Simulation summary

formula, symmetry, system, theory, remark, result, experiment
SrSi, #63, "(100) surface plane, thickness t = 4.7 Å", LDA, -, mean density of states in a window of roughly ±0.2 eV centred on EF 1.250 states/eV per atom, -
quartz (SiO₂), #154, "(0001) surface plane, thickness t = 9.1 Å", HSE06@PBE, -, electron affinity (EA) 4.12 eV, SiO2 (amorphous): electron affinity = 0.9 eV (298 K)
ordered W₀.₅Mo₀.₅Te₂, #187, "neutral V(Te) (next to 3 W), 24 atoms per supercell, pure elements as reference", LDA, doubtful: it includes the strain energy of another functional's geometry, defect formation energy 3.51 eV, -
MgAl, R-3m, "(10-10) surface, 10.5 Å film", PBEsol, -, mean NN distance 2.838 Å; extent of the slab's atomic coordinates along the surface normal 9.347 Å; minimum nearest-neighbour distance 2.742 Å, -
WN, #186, "neutral V(N), supercell size: 36 atoms", r2SCAN+rVV10, -, mean density of states in a window of roughly ±0.4 eV centred on EF 0.649 states/eV per atom, -
HfTa₂C₃, #71, -, MACE-MPA-0 (machine-learned potential), -, bulk elastic modulus 351 GPa, -
LiTi₂O₄, #44, "Bi(Ti) (site 2 of 2), substitution level 1/10", PBEsol, -, a 3.808 Å; b 4.073 Å; c 9.463 Å; average bond length at the dopant site (6 nearest neighbors) 2.265 Å; atomic volume change ΔΩ/Ω0 7.120 %, -
W2Mo2Te7Se, -, sheet, PBEsol, -, mean NN distance 2.661 Å; out-of-plane distance between the outermost atoms 4.139 Å; a 6.766 Å; b 12.49 Å; average nearest-neighbor distance around Te (CN = 3) 2.751 Å; average nearest-neighbor distance around Se (CN = 3) 2.510 Å, -
SnGe2SiO8, Pmmm, -, r²SCAN, doubtful: it includes the strain energy of another functional's geometry, ΔE_mix vs. Pmmm Ge₃SiO₈ and Pmmm Sn₃SiO₈ 65.29 meV/atom, -
sinoite (Si₂N₂O), -, "(010) surface plane, thickness t = 5.5 Å", r²SCAN, -, electron affinity (EA) 3.41 eV, -
Sr₂LaFeO₆, #148, "Na(Sr), substitution level 1/6", PBE, doubtful, calculated HOMO-LUMO gap 0.000 eV, -
cuprite Cu₂O, -, "(111) surface plane, thickness t = 4.9 Å", PBEsol, -, ionization potential 5.25 eV, "ionisation energy = 5.78 eV ((111) face, 90 K, 6 eV laser photoemission)"
KCaCO3F, P-6m2, "(11-20) surface, 12.9 Å film", PBE, -, calculated bandgap energy 3.94 eV, -
ZnIn2, I4/mcm, -, PBE, -, average volume per atom 23.3 Å³/atom, -
Cd3Zn2S3Se2, Cm, "neutral Cd vacancy (site 1 of 3), 30-atom cell", r²SCAN, -, average outward movement of the atoms coordinating the defect site -0.130 Å; greatest distance moved by any host atom 0.134 Å, -
HfNbCN, #160, "neutral Nb(Hf), supercell size: 28 atoms", r²SCAN, -, mean density of states in a window of roughly ±0.4 eV centred on EF 0.297 states/eV per atom, -
ordered In₀.₅Ga₀.₅S, #186, "two-dimensional structure, 3L", rVV10, -, calculated bandgap energy 0.82 eV, -
Y₂GaAlN₄, #8, "(010) surface plane, thickness t = 3.5 Å", PET-OMat-S+D3(BJ) (machine-learned potential), -, specific surface energy 1.12 J/m^2, -
InAl4P3As2, R3m, "(11-20) surface, 6.0 Å film", PBE, -, calculated smallest direct gap 0.531 eV, -
NbMoAlC, P-6m2, "Cd substituting for Al (next to 6 Al and 6 Nb), 25% Cd", revPBE, -, mean density of states in a window of roughly ±0.4 eV centred on EF 0.540 states/eV per atom, -
W₂MoS₄Se₂, #8, "two-dimensional structure, 1-layer", r2SCAN+D3(BJ), -, mean NN distance 2.428 Å; out-of-plane distance between the outermost atoms 3.364 Å; a 3.218 Å; b 16.70 Å, -
matlockite PbFCl, -, "(100) surface plane, thickness t = 4.1 Å", LDA, -, calculated smallest direct gap 3.718 eV, "bulk PbFCl (P4/nmm): optical gap = 4.59 eV (single crystal, transmission edge)"
Zn₄ZrSnSiGeN₈, #1, -, GLLB-SC, -, calculated bandgap energy 3.06 eV, -
Al₃In₃WO₁₂, #146, -, PBEsol, doubtful: it includes the strain energy of another functional's geometry, formation energy from the elements -2.23 eV atom⁻¹, -